Formula & Space group & Functional & Remark & ΔHf [eV per atom] & measured \\
\hline
In4PAs2Sb & Pmm2 & r2SCAN meta-GGA & doubtful: it includes the strain energy of another functional's geometry & -0.3 & - \\
HgZn2SeTe2 & Imm2 & DFT (PBEsol) & - & -0.3 & - \\
Bi4S4Br3Cl & Pm & LAK & doubtful: it includes the strain energy of another functional's geometry & -0.7 & - \\
ordered Ga0.5Al0.5N & P3m1 & MACE-MPA-0+D3(BJ) (machine-learned potential) & - & -1.1 & - \\
beta-Si3N4 & - & PBE+D3(BJ) & doubtful: it includes the strain energy of another functional's geometry & -1.2 & formation enthalpy = -828 kJ/mol (powder, 298.15 K, fluorine combustion calorimetry) \\
YScO3 & R3c & DFT (PBEsol) & doubtful: it includes the strain energy of another functional's geometry & -3.6 & - \\
Hf2TiVSi8 & Cm & DFT (PBE) & doubtful: it includes the strain energy of another functional's geometry & -0.5 & - \\
Ta2Nb2P3N & C2 & DFT (PBE) & doubtful: it includes the strain energy of another functional's geometry & -0.9 & - \\
WPb2 & P6_222 & DFT (PBE) & - & 1.1 & - \\
aragonite-type SrCO3 & - & PBE+D3 & - & -2.3 & formation enthalpy = -1220.1 kJ/mol, or -2.5291 eV/atom (298 K) \\
SnSi2O6 & C2/c & WC & doubtful: it includes the strain energy of another functional's geometry & -2.4 & - \\
θ-Al2O3 & C2/m & SevenNet-l3i5+D3(BJ) (machine-learned potential) & - & -3.1 & Al2O3 (α, R-3c): formation enthalpy = -1675 kJ/mol (298 K) \\